Calculated properties

crystal & symmetry & system & experiment & functional & V/N [Å^3/atom] \\
\hline
Na₃AsP₂H₁₈ & P-3m1, no. 164 & +0.75% (10-10) biaxial strain & - & PBE & 9.4 \\
ordered Cd₀.₅Hg₀.₅S & P-4m2, no. 115 & - & - & PBEsol & 25.2 \\
Al₇As₆Sb & R3m, no. 160 & - & - & PBEsol & 23.7 \\
KNi₂F₆ & C2/c, no. 15 & - & - & PBE+U & 14.8 \\
TiSi₂O₆ & C222, no. 21 & P = 3 GPa & - & PET-OMat-S+D3(BJ) (machine-learned potential) & 15.4 \\
WS3 & P4/nmm & - & - & PBE & 33.0 \\
K₂Zn₆O₇ & P4₂/mnm, no. 136 & -1.5% (100) biaxial strain & unstrained K2Zn6O7 (P42nm): volume 13.20 Å³/atom (diffraction) & PBEsol & 12.8 \\
BaS₂ & C2/c, no. 15 & +3% (001) biaxial strain & unstrained BaS2 (C2/c): volume 29.04 Å³/atom (diffraction) & WC & 29.3 \\